{"compound": "3R β-CuCNS", "space_group": "R3m", "system": "Sb substituting for S, 1 in 8", "method": "r²SCAN+D3(BJ)", "computed widest band gap in the vicinity of the Fermi level [eV]": 1.696, "computed HOMO-LUMO gap [eV]": 0.000, "lab value": "undoped CuCNS (beta, hexagonal (rhombohedral), R3m): band gap = 3.6 eV (powder, UV-visible absorption)"}
{"compound": "tetragonal SrTiO₃", "method": "LDA", "computed widest band gap in the vicinity of the Fermi level [eV]": 1.813, "computed HOMO-LUMO gap [eV]": 1.813, "lab value": "band gap = 3.25 eV (perovskite, single crystal, 8 K, time-gated photoluminescence)"}
{"compound": "cubic Be₄CoAl", "space_group": "F4̄3m, No. 216", "method": "HSE06", "computed widest band gap in the vicinity of the Fermi level [eV]": 0.671, "computed HOMO-LUMO gap [eV]": 0.671}
{"compound": "orthorhombic In₅GaAs₄Sb₂", "space_group": "Pmm2, No. 25", "system": "neutral In vacancy (site 4 of 5), simulation box of 24 atoms", "method": "HSE06", "computed widest band gap in the vicinity of the Fermi level [eV]": 0.238, "computed HOMO-LUMO gap [eV]": 0.000}
{"compound": "monoclinic ZrTi₂GeO₈", "space_group": "Cm, No. 8", "system": "neutral O vacancy (site 3 of 8), simulation box of 36 atoms", "method": "HSE06", "computed widest band gap in the vicinity of the Fermi level [eV]": 2.727, "computed HOMO-LUMO gap [eV]": 2.727}
{"compound": "cubic AgBC₄N₄", "space_group": "P4̄3m, No. 215", "system": "Zr substituting for Ag, substitution level 1/4", "method": "HSE06", "computed widest band gap in the vicinity of the Fermi level [eV]": 3.647, "net spin magnetisation per cell [Bohr magnetons]": 1, "maximum local spin moment [Bohr magnetons]": 0.529}
{"compound": "hexagonal CsCaAt₃", "space_group": "P6₃/mmc, No. 194", "system": "K substituting for Cs, substitution level 1/6", "method": "HISS", "computed widest band gap in the vicinity of the Fermi level [eV]": 3.775, "computed HOMO-LUMO gap [eV]": 3.775}
{"compound": "AlSCl", "space_group": "P21/m", "system": "neutral H interstitial, 48-atom cell", "method": "DSH", "remark": "doubtful: a hybrid seldom loses a moment, so this one has probably kept a false state from its start", "computed widest band gap in the vicinity of the Fermi level [eV]": 4.688, "computed HOMO-LUMO gap [eV]": 0.000, "net spin magnetisation per cell [Bohr magnetons]": 0.000, "maximum local spin moment [Bohr magnetons]": 0.000}
{"compound": "orthorhombic Cs₂ZrSe₃", "space_group": "Cmcm, No. 63", "method": "HISS+SOC", "computed widest band gap in the vicinity of the Fermi level [eV]": 2.557, "computed HOMO-LUMO gap [eV]": 2.557}
{"compound": "KLuW2O8", "space_group": "C2/c", "system": "neutral O vacancy (site 4 of 4), 24-atom cell", "method": "r2SCAN", "computed widest band gap in the vicinity of the Fermi level [eV]": 2.998, "computed HOMO-LUMO gap [eV]": 0.703}
{"compound": "In2Al5Sb7", "space_group": "I-4m2", "system": "Si substituting for Al (site 3 of 3), 1 in 10", "method": "HSE06", "computed widest band gap in the vicinity of the Fermi level [eV]": 0.763, "computed HOMO-LUMO gap [eV]": 0.000}
{"compound": "tetragonal HfGeO₄", "space_group": "P4/nbm, No. 125", "method": "HSE06", "computed widest band gap in the vicinity of the Fermi level [eV]": 5.884, "computed HOMO-LUMO gap [eV]": 5.884}
{"compound": "tetragonal Pb₆CdTe₇", "space_group": "I4/mmm, No. 139", "method": "HSE06", "computed widest band gap in the vicinity of the Fermi level [eV]": 0.846, "computed HOMO-LUMO gap [eV]": 0.846}
{"compound": "rhombohedral MgSc₄ZnO₈", "space_group": "R3m, No. 160", "system": "Li substituting for Zn, substitution level 1/4", "method": "r2SCAN", "computed widest band gap in the vicinity of the Fermi level [eV]": 4.493, "computed HOMO-LUMO gap [eV]": 0.000}
{"compound": "Si5Ge2Sn3", "space_group": "Imm2", "method": "HSE06", "computed widest band gap in the vicinity of the Fermi level [eV]": 0.485, "computed HOMO-LUMO gap [eV]": 0.485}
{"compound": "rhombohedral Sc₂GeSe₄", "space_group": "R3m, No. 160", "system": "neutral Sc vacancy (site 1 of 2), simulation box of 28 atoms", "method": "N12", "computed widest band gap in the vicinity of the Fermi level [eV]": 0.395, "computed HOMO-LUMO gap [eV]": 0.000}